1. AgKH$_{2}$ (R3m): MACE-MPA-0+D3(BJ) (machine-learned potential) volume per atom 14 Å³ per atom
2. Mg$_{2}$Zn$_{2}$S$_{3}$Te (P3m1): SCAN volume per atom 23 Å³ per atom
3. Sr$_{2}$GaAuN (P4/mmm): DFT (LDA) volume per atom 21 Å³ per atom
4. MgInBr2Cl (P4/mmm): rev-vdW-DF2 volume per atom 28 Å³ per atom
5. TaAu$_{5}$ (C2/m), at 6 GPa: DFT (r2SCAN) volume per atom 17 Å³ per atom
6. Cs$_{2}$NaTa$_{3}$O$_{9}$ (P$\bar{3}$m1): MACE-MPA-0 (machine-learned potential) volume per atom 14 Å³ per atom
7. V$_{4}$CrFe (P4/mmm): DFT (PBEsol) volume per atom 12 Å³ per atom
8. TiHf$_{3}$SSe$_{7}$ (P3m1): DFT (LDA) volume per atom 22 Å³ per atom
9. CdSO4 (I-4): DFT (LDA) volume per atom 16 Å³ per atom; vs experimental value: CdSO4 (Pmn21): volume 12.12 Å³/atom (diffraction)
10. Sr$_{2}$IrRhN$_{2}$ (Pmmm): DFT (PBEsol) volume per atom 18 Å³ per atom
11. NiB (Cmcm): MACE-MPA-0 (machine-learned potential) volume per atom 8 Å³ per atom; vs experimental value: volume 8.02 Å³/atom (diffraction)
12. chalcopyrite AgGaS2 (I-42d), -1.5% uniaxial strain along [001]: PET-MAD-S 1.6 (machine-learned potential) volume per atom 21 Å³ per atom; vs experimental value: unstrained AgGaS2 (I-42d): volume 21.15 Å³/atom (diffraction)
13. AlScGa (P6$_{3}$/mmc): hybrid DFT (HSE06) volume per atom 18 Å³ per atom
14. CuMoO4-III (P-1), -4.5% biaxial strain in the (010) plane: DFT (PBEsol) (remark: not the ground state; doubtful) volume per atom 10 Å³ per atom; vs experimental value: unstrained CuMoO4 (P-1): volume 11.13 Å³/atom (diffraction)
15. Ag$_{3}$AuO$_{2}$ (R$\bar{3}$m): LAK volume per atom 19 Å³ per atom
16. MgPtPd$_{2}$ (P4/mmm), (001)-plane biaxial strain: -1%: optPBE-vdW volume per atom 16 Å³ per atom